{"formula": "IrRbTe2", "sg": "#166", "xc": "DFT-PBEsol", "elastic stiffness coefficient c33 [GPa]": 52.85, "elastic stiffness coefficient c44 [GPa]": 22.49, "isotropic Poisson ratio (VRH)": 0.269, "v_L (polycrystal) [km/s]": 3.307, "transverse sound velocity v_t of the polycrystalline aggregate [km/s]": 1.860, "Θ_D (elastic) [K]": 201.6}
{"formula": "TiGeTe4", "sg": "#36", "xc": "r2SCAN+rVV10+SOC", "remark": "doubtful: the gap is so narrow that the bands may be inverted", "hole effective mass m_h* harmonically averaged over directions [m_e]": 0.360}
{"formula": "SnTl2MgS4", "sg": "#121", "case": "Ga substitutional on Sn, substituted fraction x = 1/4", "xc": "DFT (LDA)", "remark": "doubtful: it includes the strain energy of another functional's geometry", "substitution energy [eV]": -0.4}
{"formula": "ordered Hg0.75Zn0.25Te", "sg": "#160", "case": "In substitutional on Zn, substituted fraction x = 1/4", "xc": "DFT-PBEsol", "computed energy gap between occupied and unoccupied states [eV]": 0.000}
{"formula": "CuSr2O3", "sg": "#71", "case": "C substitutional on O (next to 2 Cu), dopant: C, 16.7%", "xc": "r2SCAN+rVV10", "density of states N(E) averaged over approximately E_F ± 0.4 eV [states/eV per atom]": 0.282}
{"formula": "Fe2CaSiP", "sg": "#107", "case": "(100) facet, 5.8 Å thick film", "xc": "DFT-PBEsol", "magnetic moment [Bohr magnetons per atom]": 0.5}
{"formula": "Sn2SrAs2", "sg": "#166", "xc": "DFT-PBEsol", "mean atomic volume [Å³ per atom]": 27, "experiment": "volume 27.27 Å³/atom (diffraction)"}
{"formula": "ordered Cd0.2Zn0.8Te", "sg": "#8", "case": "neutral Te monovacancy (site 2 of 5), 30-atom cell, μ_i = μ_i(pure element)", "xc": "PET-OMat-S (machine-learned potential)", "E_f [eV]": 2.3}
{"formula": "Pd2Sc3", "sg": "#127", "case": "(100) facet, 7.3 Å thick film", "xc": "DFT (LDA)", "remark": "doubtful: it includes the strain energy of another functional's geometry", "surface formation energy [J/m²]": 1.6}
{"formula": "stibnite Sb2S3", "sg": "#62", "case": "Ca substitutional on Sb (3-fold site), substituted fraction x = 1/16", "xc": "r2SCAN+D3(BJ)", "unit cell dimension a [Å]": 11.41, "b [Å]": 3.839, "unit cell dimension c [Å]": 11.06, "⟨d⟩ from the doped site to its 3 NNs [Å]": 2.837, "relative variation of the volume per atom [%]": -1.527}
{"formula": "WTaN2", "sg": "#36", "case": "(110) facet, 12.2 Å thick film", "xc": "PET-MAD-S 1.6 (machine-learned potential)", "surface formation energy [J/m²]": 2.2}
{"formula": "TiSrF6", "sg": "#225", "xc": "DFT-HSE06", "computed bandgap energy [eV]": 7.2}
{"formula": "CrSnInF6", "sg": "#143", "case": "2D form, 1L", "xc": "LDA+U", "magnetic moment [Bohr magnetons per atom]": 0.3}
{"formula": "IrLaSiN", "sg": "#129", "case": "Pb substitutional on Ir, substituted fraction x = 1/8", "xc": "rev-vdW-DF2", "density of states N(E) averaged over approximately E_F ± 0.4 eV [states/eV per atom]": 0.333}
{"formula": "KGeCl3", "sg": "#2", "case": "neutral Cl monovacancy (2-fold site), calculated in a cell of 30 atoms", "xc": "r2SCAN+D3(BJ)-ATM", "total magnetization of the cell [Bohr magnetons]": 1, "maximum atom-resolved spin moment [Bohr magnetons]": 0.305}
{"formula": "Pd5YCaGe2", "sg": "#123", "xc": "DFT-PBEsol", "density of states N(E) averaged over approximately E_F ± 0.4 eV [states/eV per atom]": 0.479}